Calculated properties

| formula | space group | system | functional | remark | result | experiment |
|---|---|---|---|---|---|---|
| Cs3KF4 | Pm-3m | - | PBE+D3(BJ) | doubtful | hole effective mass mh* harmonically averaged over directions 1.899 m_0 | - |
| LiO₃Br | R3m | - | GGA-PBEsol | - | hole effective mass mh* harmonically averaged over directions 0.950 m_0; elastic stiffness c11 58.40 GPa; elastic stiffness c12 26.94 GPa; elastic stiffness c13 -3.82 GPa; elastic stiffness c33 25.57 GPa | - |
| chalcopyrite-type LiPN₂ | - | +2% uniaxial strain along [100] | r²SCAN | doubtful | hole effective mass mh* harmonically averaged over directions 1.155 m_0 | - |
| ordered Mg₀.₇₅Zn₀.₂₅O | Pm3̄m | -1% biaxial strain in the (001) plane | GGA-PBE | doubtful | hole effective mass mh* harmonically averaged over directions 0.932 m_0 | - |
| In₂AlN₃ | P3̄m1 | +2.4% uniaxial strain along [0001] | GGA-PBE | - | hole effective mass mh* harmonically averaged over directions 0.669 m_0; elastic strain energy 7.215 meV per atom; σ (uniaxial, tension positive) 8.644 GPa | - |
| wurtzite BP | - | at 4 GPa | WC | - | hole effective mass mh* harmonically averaged over directions 0.367 m_0 | - |
| rocksalt BaSe | Fm3̄m | -1.5% uniaxial strain along [110] | GGA-PBEsol | - | hole effective mass mh* harmonically averaged over directions 0.497 m_0; elastic strain energy 1.263 meV per atom; σ (uniaxial, tension positive) -0.714 GPa | - |
| Ga2AlAs3 | I-4m2 | +1.5% uniaxial strain along [100] | r²SCAN | - | hole effective mass mh* harmonically averaged over directions 0.165 m_0; elastic strain energy 1.929 meV per atom; σ (uniaxial, tension positive) 1.786 GPa | - |
| Al₃PAs₂ | I4̄m2 | - | GGA-PBEsol | - | hole effective mass mh* harmonically averaged over directions 0.268 m_0; G_VRH 41.46 GPa; VRH-averaged elastic modulus E 105.4 GPa; elastic stiffness c11 140.9 GPa; elastic stiffness c12 32.33 GPa | - |
| antifluorite Na₂S | - | - | PBEsol+SOC | doubtful | hole effective mass mh* harmonically averaged over directions 0.964 m_0 | - |
| cristobalite-type BAsO₄ | - | - | LDA | doubtful | hole effective mass mh* harmonically averaged over directions 2.109 m_0 | - |
| CuAu-ordered Ga₀.₅Al₀.₅As | P4̄m2 | +1.6% uniaxial strain along [001], other dimensions held | AM05 | - | hole effective mass mh* harmonically averaged over directions 0.142 m_0; elastic strain energy 1.805 meV per atom; σ (uniaxial, tension positive) 1.685 GPa | - |
| zinc-blende AlP | F-43m | - | r²SCAN | - | hole effective mass mh* harmonically averaged over directions 0.366 m_0 | - |
| Si₂As₂O | Cmc2₁ | - | mBJ | - | hole effective mass mh* harmonically averaged over directions 0.724 m_0 | - |
| ordered Li₂Se₀.₅S₀.₅ | R3̄m | 1 + 1 superlattice | revPBE | - | hole effective mass mh* harmonically averaged over directions 0.649 m_0 | - |
| CaCN₂ | R3̄m | - | GGA-PBEsol | - | hole effective mass mh* harmonically averaged over directions 0.821 m_0 | - |
| KTaO₃ | Pm3̄m | -1.2% biaxial strain in the (001) plane | GGA-PBEsol | doubtful | hole effective mass mh* harmonically averaged over directions 1.427 m_0 | - |
| defect chalcopyrite ZnGa₂Te₄ | - | - | GGA-PBEsol | - | hole effective mass mh* harmonically averaged over directions 0.190 m_0; G_VRH 21.56 GPa; VRH-averaged elastic modulus E 53.61 GPa; elastic stiffness c11 52.59 GPa; elastic stiffness c12 24.02 GPa | - |
| antifluorite Rb2Se | Fm-3m | -2.25% biaxial strain in the (001) plane, other dimensions held | revTPSS | doubtful | hole effective mass mh* harmonically averaged over directions 2.473 m_0 | - |
| rocksalt CsF | Fm3̄m | at 4 GPa | r²SCAN | - | hole effective mass mh* harmonically averaged over directions 1.585 m_0 | - |
| wurtzite InP | P6₃mc | - | GGA-PBEsol | - | hole effective mass mh* harmonically averaged over directions 0.143 m_0 | InP (P63mc): hole mass 0.25 m_e (nanostructure, in the basal plane, magneto-photoluminescence up to 29 T) |
| zincblende ZnS | - | +1.5% biaxial strain in the (001) plane | GGA-PBE | - | hole effective mass mh* harmonically averaged over directions 0.368 m_0; elastic strain energy 2.447 meV per atom; mean in-plane normal stress in the tension-positive convention 1.272 GPa | unstrained ZnS (zincblende, F-43m): hole mass 0.59 m_e (300 K) |
| zincblende GaP | F4̄3m | - | PW91 | - | hole effective mass mh* harmonically averaged over directions 0.205 m_0 | hole mass 0.67 m_e (sphalerite) |
| CaZnO₂ | I4₁/amd | - | GGA-PBEsol | doubtful | hole effective mass mh* harmonically averaged over directions 1.155 m_0 | - |
| zincblende AlAs | F4̄3m | -2% uniaxial strain along [111] | LDA | - | hole effective mass mh* harmonically averaged over directions 0.246 m_0; elastic strain energy 3.748 meV per atom; σ (uniaxial, tension positive) -2.680 GPa | - |
| cubic diamond (C) | - | +0.8% uniaxial strain along [001] | GGA-PBEsol | - | hole effective mass mh* harmonically averaged over directions 0.339 m_0; elastic strain energy 1.113 meV per atom; σ (uniaxial, tension positive) 8.245 GPa | C (diamond, Fd-3m): hole mass 1.1 m_e (single crystal, effective mass from Hall data, natural p-type, Hall measurements) |
| cubic SrF2 | Fm-3m | - | PBE+D3(BJ) | doubtful | hole effective mass mh* harmonically averaged over directions 2.232 m_0 | - |
| RbLuTe₂ | R3̄m | - | GGA-PBEsol | - | hole effective mass mh* harmonically averaged over directions 0.284 m_0; G_VRH 18.84 GPa; VRH-averaged elastic modulus E 46.99 GPa; elastic stiffness c11 57.61 GPa; elastic stiffness c12 15.53 GPa | - |
| KMgH₃ | Pm3̄m | -0.75% uniaxial strain along [111] | GGA-PBEsol | - | hole effective mass mh* harmonically averaged over directions 0.647 m_0; G_VRH 34.42 GPa; VRH-averaged elastic modulus E 79.25 GPa; elastic strain energy 0.267 meV per atom; σ (uniaxial, tension positive) -0.700 GPa | - |
| ordered Sc₀.₅Al₀.₅N | R3̄m | -0.8% biaxial strain in the (0001) plane | GLLB-SC | - | hole effective mass mh* harmonically averaged over directions 0.632 m_0 | - |
| gamma-Mg₂GeO₄ | - | +2.25% biaxial strain in the (001) plane | GGA-PBEsol | doubtful | hole effective mass mh* harmonically averaged over directions 0.888 m_0 | - |
| BAlN₂ | Pmc2₁ | - | LDA | doubtful | hole effective mass mh* harmonically averaged over directions 0.928 m_0 | - |